Computed values

RPBE gives Be2SiO4 (R-3) an a-axis lattice constant of 12.676 Å and a cell parameter along the c axis of 8.385 Å. In the lab, it shows a = 12.42, c = 8.24 Å (R-3). evGW0 gives AgNbO3 (Pbcm) (on the r2SCAN structure) a calculated minimum vertical gap between the valence and conduction bands of 3.75 eV. In the lab, it shows a band gap of 2.8 eV (polycrystal, UV-vis absorption). RPBE gives inverse spinel cobalt ferrite (Imma) a heat of formation of -1.05 eV atom⁻¹. In experiments on CoFe2O4 (Fd-3m), the formation enthalpy is -1087.8 kJ/mol. r2SCAN+D4 predicts that brown phase BaCuNd2O5 (remark: 4f moments left out) has a net magnetization of 0.11 Bohr magnetons per atom. HSEsol predicts that inverse spinel diiron nickel tetraoxide (Imma) (remark: without LO-TO splitting) has a highest Γ-point phonon frequency of 731 cm^-1. As measured, NiFe2O4 (inverse spinel, Fd-3m) has a highest zone-centre phonon of 704 cm⁻¹ (single crystal, 300 K, polarized Raman spectroscopy). r2SCAN, corrected for spin-orbit coupling gives monoclinic Pt3Ta (P21/m) a heat of formation of -0.75 eV atom⁻¹. B3LYP gives tetragonal Ge2MnNa2Se6 (I4/mcm) a cell volume per atom of 30.2 Å^3/atom. As measured, Ge2MnNa2Se6 (I4/mcm) has a volume of 26.19 Å³/atom (153 K, diffraction). SCAN gives monoclinic CsH2PO4 (caesium dihydrogen phosphate) (P21/m) a calculated band gap E_g of 5.94 eV. revPBE gives orthorhombic Th2S3 (dithorium trisulfide) (Pnma) a heat of formation of -1.88 eV atom⁻¹. When Th2S3 (Pnma) is measured, the formation enthalpy is -262 kcal/mol, or -2.272 eV/atom (298 K). HSE06+D3 predicts that ferroelectric strontium bismuth niobium oxide has a cell volume per atom of 13.3 Å^3/atom. As measured, SrBi2Nb2O9 (Cmc21) has a volume of 13.53 Å³/atom (diffraction). vdW-DF2 predicts that hexagonal Fe2P (diiron phosphide) (P-62m) has a spin magnetic moment of Fe of 2.22 μ_B. In experiments on it, the ordered moment is 1.7 μB (single crystal, for Fe, 77 K, polarized neutron diffraction at liquid-nitrogen temperature). DFT (PBE) gives 3R-copper(I) chromite (remark: without LO-TO splitting) a highest Γ-point phonon frequency of 649 cm^-1. When CuCrO2 (R-3m) is measured, the highest zone-centre phonon is 702.7 cm⁻¹ (3-layer polytype, powder, Raman). BLYP gives CdI2-type TiCl2 (P-3m1) (remark: it relaxed far from the starting structure) an a-axis lattice constant of 3.669 Å and a cell parameter along the c axis of 11.367 Å. In experiments on it, a = 3.561, c = 5.875 Å. DFT (r2SCAN) gives scheelite-type europium(II) tungstate an a-axis lattice constant of 5.380 Å and a cell parameter along the c axis of 11.735 Å. Measurements on EuWO4 (I41/a) find a = 5.411, c = 11.936 Å (scheelite type). DFT (PBE) predicts that spinel zinc chromite has a heat of formation of -1.87 eV atom⁻¹. In experiments on it, the formation enthalpy is -1539 kJ/mol (third-law analysis of published high-temperature equilibria). r2SCAN0 predicts that jadarite B3HLiNaO8Si has an a-axis lattice constant of 6.715 Å, a b of 13.728 Å, a cell parameter along the c axis of 7.640 Å and a lattice angle β of 124.18 °. B3LYP gives C15 Fe2Lu (Fd-3m) an a-axis lattice constant of 7.374 Å. In experiments on it, a = 7.217 Å. optB86b-vdW gives FeB-type manganese monoboride (Pnma) a cell volume per atom of 8.3 Å^3/atom. When MnB (Pnma) is measured, the volume is 8.58 Å³/atom (diffraction). vdW-DF-cx predicts that cubic Laves phase cerium dialuminide has a cell volume per atom of 20.6 Å^3/atom. Measurements on CeAl2 (Fd-3m) find a volume of 21.74 Å³/atom (diffraction). MS2 gives tetragonal triuranium silicide a cell volume per atom of 18.1 Å^3/atom. Experimentally, it has a volume of 19.77 Å³/atom (diffraction). revPBE+D3 gives pyrophanite (manganese metatitanate) (R-3) (remark: D3 may have made this false) a heat of formation of -2.43 eV atom⁻¹. In the lab, MnTiO3 (R-3) shows a formation enthalpy of -1359 kJ/mol (298 K, Kubaschewski's thermochemical tables). BEEF-vdW predicts that perovskite potassium trifluoronickelate (Pm-3m) has an a-axis lattice constant of 4.111 Å. As measured, KNiF3 (Pm-3m) has a = 4.012 Å (cubic perovskite, X-ray diffraction). DFT (PBEsol) predicts that hexagonal Ge3Ti5 (P63/mcm) has a cell volume per atom of 15.7 Å^3/atom. Measurements on it find a volume of 16.06 Å³/atom (diffraction). PBE0 gives alpha-manganous sulfide a spin magnetic moment of Mn of 4.43 μ_B. Measurements on it find an ordered moment of 5 μB (α, for Mn, low temperature, neutron diffraction). PBE0 predicts that orthorhombic Si2ON2 (disilicon dinitride oxide) (Cmc21) has an elastic tensor component C33 of 338 GPa, an elastic tensor component C44 of 144 GPa and an elastic tensor component C66 of 79.9 GPa. DFT (PBEsol) gives monoclinic EuKS4Si (P21) an a-axis lattice constant of 6.474 Å, a b of 6.495 Å, a cell parameter along the c axis of 8.626 Å and a lattice angle β of 107.83 °. r2SCAN+D3 predicts that PrAlO3 (R-3c) (remark: of the electrons alone, at long wavelengths) has a refr. index of 2.07 and a birefringence δ of 0.0204. rVV10 gives orthorhombic B2CsNbO6 (Pmn21) a cell volume per atom of 14.9 Å^3/atom. Experiment gives B2CsNbO6 (Pmn21) a volume of 14.58 Å³/atom (diffraction). MACE-MPA-0 (a learned potential that was trained on PBE), at its own relaxed structure and not DFT's gives B19 PtTi a cell volume per atom of 15.6 Å^3/atom. Measurements on PtTi (Pm-3m) find a volume of 16.26 Å³/atom (diffraction). revPBE gives wurtzite GaN (P63mc) a heat of formation of -0.32 eV atom⁻¹. In the lab, it shows a formation enthalpy of -100 kJ/mol. MS2 predicts that spinel trisilicon tetranitride has an a-axis lattice constant of 7.722 Å. Experimentally, Si3N4 (Fd-3m) has a = 7.738 Å (cubic spinel (gamma), powder, quoted from earlier experiment). LAK gives monoclinic BiO12P3Pb3 (Cc) a cell volume per atom of 15.3 Å^3/atom.